{"compound": "Ru", "space_group": "Fm-3m", "method": "LDA", "average volume per atom [A^3/atom]": 13, "experimental value": "Ru (P63/mmc): volume = 13.55 Å³/atom (diffraction)"}
{"compound": "trigonal ordered AlP0.5As0.5", "space_group": "#156", "system": "keeping the Ga2PAs lattice", "method": "PBE", "average electron effective mass [m_e]": 0.41}